First-principles data

crystal, symmetry, theory, remark, result, measured
NbN, Fm-3m, DFT-HSE06, -, elastic constant C33 769 GPa; elastic constant C44 89.1 GPa; elastic constant C66 89.1 GPa, "C44 117 GPa (295 K, neutron scattering)"
PbAlO(BO3), No. 62, DFT (LDA), -, orientation-averaged shear modulus G 51.5 GPa; tensile modulus (isotropic) 130 GPa; aggregate Poisson's ratio 0.258; elastic constant C11 89.7 GPa; elastic constant C12 37.8 GPa; elastic constant C13 95.6 GPa, -
Pt2Al3, No. 164, r2SCAN+D3, -, lattice parameter a 4.191 Å; c-axis lattice parameter 5.167 Å, "a = 4.207, c = 5.173 Å (Ni2Al3 type, powder XRD with LaB6 standard)"
TlHgCl3, No. 62, DFT-r2SCAN, -, calculated band gap 3.09 eV, "band gap 2.74 eV (single crystal, 292 K, optical absorption edge)"
Bi2MnTe4 (manganese bismuth telluride), No. 166, PBE0, -, calculated Eg^dir 1.98 eV, "band gap 0.17 eV (single crystal, 30 K, infrared interband onset)"
Na3VB6O13, No. 19, BLYP, it relaxed far from the starting structure, calculated band gap 3.42 eV, -
GdN, Fm-3m, HSEsol, -, calculated band gap 0.00 eV, "GdN (Fm-3m): band gap 0.95 eV (film, 95 nm, optical absorption)"
Tl2CeP2S7, No. 14, optB86b-vdW, -, site-resolved spin magnetic moment of Ce 0.95 μB, -
MnPd, No. 221, revPBE, -, average volume per atom 15.0 Å³ per atom, volume 15.63 Å³/atom (diffraction)
zinc-blende mercury(II) selenide, -, r2SCANh, -, average volume per atom 29.3 Å³ per atom, volume 28.15 Å³/atom (diffraction)
CdCl2-type NiI2, R-3m, vdW-DF-cx, -, lattice parameter a 3.891 Å; c-axis lattice parameter 18.748 Å, a = 3.892 Å (CdCl2 type)
cubic potassium metaniobate, -, PBE+D3, -, average volume per atom 12.8 Å³ per atom, KNbO3 (P4mm): volume 12.98 Å³/atom (diffraction)